How well do first-principles methods describe TiSnSb (Fddd)?

Volume. Calculations give 21.14 Å³/atom with PET-OMAD-S (machine-learned potential), 21.82 Å³/atom with r²SCAN, 21.56 Å³/atom with r²SCAN+rVV10, 21.15 Å³/atom with PBEsol, 21.5 Å³/atom with r²SCAN+D3(BJ)-ATM and 22.11 Å³/atom with PBE. Experiment gives 21.56 Å³/atom (diffraction).